First-principles data

rhombohedral CdPbSeTe in No. 160
functional: r2SCAN
calculated maximum gap around the Fermi energy: 0.357 eV
calculated HOMO-LUMO gap: 0.357 eV

ScTiN2 in P3m1
functional: revPBE
N(E) within ~0.4 eV of EF: 0.274 states/eV per atom

trigonal AlSrGeH in No. 156, neutral missing Al atom, 36-atom supercell, referenced to the pure elements
functional: r2SCAN
E_form: 3.20 eV

monoclinic ordered KAgSi0.5Ge0.5O3 in No. 5, Ni-for-Ag substitution (site 2 of 2), site fraction 1/6
functional: PBEsol
total spin moment ms of the cell: 1 Bohr magnetons
maximum local spin moment: 0.823 Bohr magnetons

orthorhombic sodium aluminate (NaAlO2) in No. 33, (010) surface plane, thickness t = 7.1 Å
functional: PBEsol
ionization potential (IP): 5.73 eV

diamond-cubic germanium, (001) surface plane, 5.7 Å thick hydrogen-passivated film
functional: PBEsol
electron affinity (EA): 3.27 eV

tetragonal ordered KI0.5Br0.25Cl0.25 in No. 139
functional: WC
harmonic average of the effective mass of holes over crystal directions: 0.685 m_e

orthorhombic AlIn5As4P2 in No. 25, Si-for-In substitution (site 2 of 3), site fraction 1/10
functional: r²SCAN+rVV10
remark: doubtful: it includes the strain energy of another functional's geometry
ΔE_sub: 1.38 eV

rhombohedral iron(III) sulfide (Fe2S3) in No. 167, (0001) surface plane, thickness t = 9.1 Å
functional: PBEsol
remark: doubtful
workfunction: 4.91 eV

tetragonal ordered In0.8Ga0.2Sb in No. 119, (100) surface plane, thickness t = 9.3 Å
functional: r2SCAN
γ_surf: 0.46 J m⁻²

rhombohedral ordered In0.5Ga1.5O3 in No. 146
functional: HSE06@PBE
calculated band gap: 3.80 eV
experiment: In0.5Ga1.5O3 (alloy): band gap = 4.55 eV (film)

monoclinic ordered Zr0.5Ti0.5O2 in No. 7
functional: PBEsol
unit-cell parameter a: 4.946 Å
b-axis lattice constant: 4.947 Å
c: 5.332 Å
mass per unit volume: 5.202 g/cc
mean distance to the closest neighbouring atom: 1.913 Å
cell angle beta (conventional cell): 96.41 °
experiment: Zr0.5Ti0.5O2 (orthorhombic, Pbcn): density = 5.15 g/cm³ (theoretical density from unit cell)

orthorhombic SnPdAg2 in No. 59, (100) surface plane, thickness t = 4.7 Å
functional: PBEsol
N(E) within ~0.2 eV of EF: 0.538 states/eV per atom

AlB2P3 in P3m1, (11-20) surface, 3.4 Å film
functional: RPBE
ionization potential (IP): 5.40 eV

triclinic Si6GeC3Sn2 in No. 1
functional: PBEsol
average bond length from C to its 4 closest atoms: 1.995 Å

stannite-type FeCu2GeS4
functional: PBEsol
remark: not the ground state
N(E) within ~0.4 eV of EF: 0.358 states/eV per atom
spin polarization ratio near the Fermi energy: -53.31 %
maximum local spin moment: 3.097 Bohr magnetons
experiment: ordered moment = 3.5 μB (for Fe, 4.2 K, powder neutron diffraction)

tetragonal BeLiP in No. 129, (100) surface plane, thickness t = 7.2 Å
functional: PBE+D3(BJ)
ionization potential (IP): 4.33 eV

Fe5Ni2 in C2/m
functional: MACE-MPA-0 (machine-learned potential)
G_Hill: 33.24 GPa
Young's modulus (Voigt–Reuss–Hill average): 92.30 GPa
Poisson's ratio (Voigt–Reuss–Hill average): 0.388
isotropic aggregate VP: 4.745 km s⁻¹
shear sound speed (polycrystalline): 2.028 km s⁻¹
θD from the mean sound velocity: 301.1 K

cubic hafnium silicate (HfSiO4) in No. 216
functional: PBEsol
mean atomic volume: 23.1 Å³ per atom
experiment: HfSiO4 (I41/amd): volume = 10.73 Å³/atom (diffraction)

monoclinic ordered Hg2Sn0.5Ge0.5Se4 in No. 5, neutral missing Hg atom (site 3 of 3), 28-atom supercell, referenced to the pure elements
functional: PBE
E_form: 1.30 eV

zincblende boron phosphide in No. 216, (110) surface plane, thickness t = 8.0 Å
functional: PBEsol
γ_surf: 2.22 J m⁻²

antifluorite lithium oxide, (111) surface plane, thickness t = 7.9 Å
functional: rigid-ion Morse (force field)
γ_surf: 0.65 J m⁻²

trigonal Zn2MgO3 in No. 156, neutral native Mg interstitial, +0.75% biaxial strain in the (0001) plane (cubic {111}), 24-atom supercell, referenced to the pure elements
functional: PBE+D3(BJ)
remark: doubtful: it includes the strain energy of another functional's geometry
E_form: 1.59 eV

rhombohedral AlB3P2As2 in No. 160, Se-for-As substitution (3-fold site), site fraction 1/8
functional: SevenNet-l3i5 (machine-learned potential)
ΔE_sub: -0.08 eV